Simulation summary

According to DFT (r2SCAN), PdSbSe (space group P2₁3) has an a-axis length of 6.389 Å, a mass density of 7.824 g/cm³ and an average nearest-neighbor distance of 2.652 Å. In the lab, PdSbSe (P213) shows a = 6.323 Å and a density of 8.09 g/cm³ (milotaite, calculated from X-ray cell).

According to PET-OMat-S (machine-learned potential), hexagonal niobium disilicide (under biaxial strain of +1.5% in the (101̄0) plane) has an atomic volume of 15 Å³ per atom. In experiments on unstrained NbSi2 (P6222), the volume is 14.60 Å³/atom (diffraction).

At the DFT (r2SCAN) level, Cd₄HgSTe₄ (space group R3m) shows an average electron effective mass of 0.05 m0.

At the hybrid DFT (HSE06) level, BaMgZn2 (space group R3m) (remark: without LO-TO splitting) shows a highest-frequency Γ mode without LO–TO splitting of 218 cm⁻¹.

According to optB88-vdW, C₁₀H₆Cl₂N₂S₂ (space group P1̄) (under an applied pressure of 4 GPa) has a hole effective mass (harmonic mean over directions) of 3.432 m0.

According to DFT (r2SCAN), NiWO4 (space group P2/c) (at 2 GPa) has an average electron effective mass of 1.01 m0.

According to PET-OMat-S (machine-learned potential), HfTi₂Si₃ (space group C2/c) has a compression modulus of 148 GPa.

According to DFT-PBEsol, Y₃CuSe₆ (space group P1̄) has a Debye temperature ΘD from the average sound velocity of 226.9 K.

According to rigid-ion Morse (force field), magnesium metasilicate ilmenite (under biaxial strain of +3% in the (112̄0) plane) has an atomic volume of 10 Å³ per atom. In the lab, unstrained MgSiO3 (R-3) shows a volume of 8.75 Å³/atom (diffraction).

At the DFT-PBEsol level, Sr₂Ag₂PSb (space group P6̄m2) (under biaxial strain of +3% in the (101̄0) plane) shows an electronic density of states near the Fermi level (within about 0.2 eV) of 0.057 states/eV per atom, an energy relative to the unstrained structure of 12.33 meV atom⁻¹ and a mean biaxial stress (tension positive) of 2.523 GPa.

According to DFT (r2SCAN), Au₂AgCo₂Zn₂ (space group C2/m) has a heat of formation of 0.0 eV per atom.

According to DFT-PBEsol, BaHgBi (space group P63/mmc) has a compression modulus of 32 GPa.

At the DFT-PBEsol level, Zr4NbC4 (space group I4/m) shows a heat of formation of -0.8 eV per atom.

At the DFT (r2SCAN) level, Y₃RuSn₃Ge₂ (space group P6̄2m) (uniaxial strain ε = -0.75% along [11̄00]) shows an electronic density of states near the Fermi level (within about 0.2 eV) of 0.508 states/eV per atom, an energy relative to the unstrained structure of -0.696 meV atom⁻¹ and a σ (uniaxial, tension positive) of 0.874 GPa.

According to DFT-PBEsol, MoCu₃S₄ (space group P4̄3m) has a net magnetic moment μ of 0.1 μB per atom.

According to DFT-PBEsol, CoPt₃ (space group C2/m) (90° spiral magnetic order) has an average nearest-neighbor distance of 2.613 Å.

According to DFT-PBEsol, ordered Ga₀.₄Sc₀.₆N (space group C2/m) ((010) biaxial strain, ε∥ = +3%, ε⊥ = 0) has a hole effective mass (harmonic mean over directions) of 0.445 m0 and a mean biaxial stress (tension positive) of 12.73 GPa.

According to hybrid DFT (HSE06), Ba₂WCuO₆ (space group I4/mmm) ((001) biaxial strain, ε∥ = +2%, ε⊥ = 0) has a net magnetic moment μ of 0.1 μB per atom.

At the DFT-PBEsol level, GdMn₂Si₂ (space group I4/mmm) (under biaxial strain of +0.8% in the (001) plane) shows a net magnetic moment μ of 2.1 μB per atom. As measured, unstrained GdMn2Si2 (ThCr2Si2 type, I4/mmm) has a saturation moment per atom of 0.874 μB (powder, 4.2 K, at 20 kOe, Faraday method).

According to EAM (force field), NiAgCu₂ (space group P2/m) (under biaxial strain of +1% in the (100) plane) has an atomic volume of 13 Å³ per atom.

At the GFN1-xTB (tight binding) level, RhCu₇ (space group Fm3̄m) shows a polycrystalline P-wave velocity of 3.810 km s⁻¹, a polycrystalline transverse sound velocity of 1.728 km s⁻¹ and a Debye temperature ΘD from the average sound velocity of 242.2 K.

According to MACE-MPA-0+D3(BJ) (machine-learned potential), C2N4O4S3 (space group C2/c) (at 3 GPa) has an atomic volume of 14 Å³ per atom. As measured, C2N4O4S3 (C2/c) at ambient pressure has a volume of 15.61 Å³/atom (293 K, diffraction).

At the PET-OMAD-S (machine-learned potential) level, Ba2AgPd3Al4 (space group P-4m2) shows a heat of formation of -0.5 eV per atom.

At the optB88-vdW level, La₄Au₃Cu (space group Pmm2) shows an electronic density of states near the Fermi level (within about 0.2 eV) of 0.812 states/eV per atom.